DFT results

- SnBiSbTe4 (R3m): rev-vdW-DF2 theoretical maximum gap around the Fermi energy 0.224 eV, theoretical E_LUMO − E_HOMO 0.224 eV
- trigonal ordered MoSe0.5Te1.5 (P3m1, trigonal), neutral Te vacancy (site 3 of 3), calculated in a cell of 24 atoms: hybrid DFT (HSE06) theoretical maximum gap around the Fermi energy 0.320 eV, theoretical E_LUMO − E_HOMO 0.320 eV, net μ_spin per cell 0.000 μ_B, largest local magnetic moment (spin contribution) 0.039 μ_B
- wurtzite magnesium telluride (P63mc, hexagonal), neutral interstitial O, calculated in a cell of 36 atoms: HSEsol theoretical maximum gap around the Fermi energy 2.600 eV, theoretical E_LUMO − E_HOMO 2.600 eV; vs experiment: undoped MgTe (β, wurtzite, P63mc): band gap 3.49 eV (direct)
- rhombohedral ordered Sn0.2Si0.8C (R3m, rhombohedral): HSEsol theoretical maximum gap around the Fermi energy 1.841 eV, theoretical E_LUMO − E_HOMO 1.841 eV
- orthorhombic sodium germanate (Na2GeO3) (Cmc21, orthorhombic), Sb on the Ge site, on 1 of 6 sublattice sites: HSE06@PBE theoretical maximum gap around the Fermi energy 2.583 eV, theoretical E_LUMO − E_HOMO 1.186 eV, net μ_spin per cell 1 μ_B, largest local magnetic moment (spin contribution) 0.152 μ_B
- Ga2PAs (R3m), neutral Ga-on-P antisite (site 2 of 2), 32-atom cell: DFT-PBEsol theoretical maximum gap around the Fermi energy 0.353 eV, theoretical E_LUMO − E_HOMO 0.000 eV; vs experiment: undoped Ga2PAs (alloy, F-43m): band gap 2.0 eV (300 K)
- 6H-SiC (P63mc): hybrid DFT (HSE06) theoretical maximum gap around the Fermi energy 2.946 eV, theoretical E_LUMO − E_HOMO 2.946 eV; vs experiment: band gap 3.03 eV (6H, 300 K)
- α-cadmium indium selenide: DFT-PBE theoretical maximum gap around the Fermi energy 0.956 eV, theoretical E_LUMO − E_HOMO 0.956 eV; vs experiment: band gap 1.55 eV (photocurrent spectral response in a photoelectrochemical cell)
- β-indium monoselenide (P63/mmc, hexagonal), Cd on the In site, doped at 1 in 16, biaxially strained by -4.5% in the (0001) plane: HSE03 theoretical maximum gap around the Fermi energy 1.476 eV, theoretical E_LUMO − E_HOMO 0.000 eV; vs experiment: InSe (P63/mmc): band gap 1.34 eV (as the energy of the lowest free exciton, at 17 K, by optical absorption, on a single crystal)
- NbVO5 (Cc), neutral Nb vacancy, 28-atom cell: DFT (LDA) (remark: doubtful) theoretical maximum gap around the Fermi energy 0.906 eV
- monoclinic yttrium tantalate (YTaO4) (P21, monoclinic): HSE03 theoretical maximum gap around the Fermi energy 4.364 eV, theoretical E_LUMO − E_HOMO 4.364 eV; vs experiment: YTaO4 (phase not stated): optical gap 5.2 eV (luminescence excitation spectrum)
- tetragonal Ba2O6SnZr (P4/mmm, tetragonal): DFT-PBE theoretical maximum gap around the Fermi energy 2.892 eV, theoretical E_LUMO − E_HOMO 2.892 eV; vs experiment: BaZr0.5Sn0.5O3 (alloy, Pm-3m): band gap 4.2 eV (UV-vis diffuse reflectance at room temperature)
- NaLiY2O4 (P21), neutral Li-on-Na antisite, 32-atom cell: DFT-PBEsol theoretical maximum gap around the Fermi energy 4.267 eV, theoretical E_LUMO − E_HOMO 4.267 eV
- cubic RuTeTi (F-43m, cubic): optB88-vdW theoretical maximum gap around the Fermi energy 0.827 eV, theoretical E_LUMO − E_HOMO 0.827 eV
- trigonal As5In6P (P3m1, trigonal), Ga on the In site (site 2 of 6), on 1 of 24 sublattice sites: PBE0 theoretical maximum gap around the Fermi energy 1.123 eV, theoretical E_LUMO − E_HOMO 1.123 eV
- Cd2Zn2S3Se (P3m1): mBJ theoretical maximum gap around the Fermi energy 2.254 eV, theoretical E_LUMO − E_HOMO 2.254 eV
- WMoSe2Te2 (P-6m2), Ta substituting for W, 1 in 4: rev-vdW-DF2 theoretical maximum gap around the Fermi energy 0.420 eV, theoretical E_LUMO − E_HOMO 0.000 eV
- rhombohedral Ge2N4Si (R3m, rhombohedral): HSEsol theoretical maximum gap around the Fermi energy 3.039 eV, theoretical E_LUMO − E_HOMO 3.039 eV
- strontiofluorite (strontium fluoride): HSE06@PBE theoretical maximum gap around the Fermi energy 9.032 eV, theoretical E_LUMO − E_HOMO 9.032 eV
- Ca3GeO (Imma), neutral Ca vacancy (11-fold site), 30-atom cell: r2SCAN+D3(BJ)-ATM theoretical maximum gap around the Fermi energy 0.323 eV, theoretical E_LUMO − E_HOMO 0.000 eV; vs experiment: Ca3GeO (Imma): optical gap 0.8 eV (from a Tauc plot for a direct gap, at room temperature, by diffuse reflectance, on a pressed powder)
- trigonal Cd6SSe5 (P3m1, trigonal): PBE+D3 theoretical maximum gap around the Fermi energy 0.839 eV, theoretical E_LUMO − E_HOMO 0.839 eV
- trigonal ordered CdS0.75Se0.25 (P3m1, trigonal), In on the Cd site (site 2 of 4), doped with 25% indium: MS2 (remark: doubtful) theoretical maximum gap around the Fermi energy 0.370 eV
- MgCdHgS3 (P3m1), neutral S vacancy (next to 3 Cd and 1 Hg), 24-atom cell: rVV10 theoretical maximum gap around the Fermi energy 1.192 eV, theoretical E_LUMO − E_HOMO 1.192 eV
- tetragonal Al2GaInN4 (I-4, tetragonal), Ge on the Al site (site 2 of 2), on 1 of 8 sublattice sites: PBE+D3(BJ) theoretical maximum gap around the Fermi energy 1.768 eV, theoretical E_LUMO − E_HOMO 0.000 eV